Calculated properties

The (11-20) surface of GaAlSbAs [R3m] (6.3 Å film) was studied in LDA, where its ionisation energy equals 5.06 eV.

Within HSE06@PBE, the (100) surface plane of orthorhombic ordered Ga0.8Al0.2P [Imm2] (7.8 Å slab) is found to have an ionisation energy of 5.90 eV.

The (11-20) surface plane of rhombohedral YTeF [R-3m] (4.1 Å slab) was studied in PBEsol, where its ionisation energy equals 5.72 eV.

Experiment gives BiI3 (R-3) an ionisation energy of 6.3 eV (film, ultraviolet photoelectron spectroscopy). Within r²SCAN+D3(BJ), a sheet of rhombohedral BiI3 [R-3] (1 layer) is found to have an ionisation energy of 6.76 eV.

An atomically thin sheet of monoclinic ordered ZrS0.5Se1.5 [Cm] (thickness of 3 layers) was studied in LDA (remark: doubtful), where its ionisation energy equals 5.89 eV.

The (0001) surface plane of beta-Si3N4 (5.9 Å slab) was studied in HSE06@PBE, where its ionisation energy equals 7.04 eV.

Within PBE+D3(BJ), the (010) surface plane of monoclinic ordered Ga0.4Al0.6Sb [Cm] (6.6 Å slab) is found to have an ionisation energy of 4.85 eV.

The (0001) surface plane of α-quartz GeO2 [P3_221] (5.7 Å slab) was studied in HSE06@PBE, where its ionisation energy equals 9.53 eV.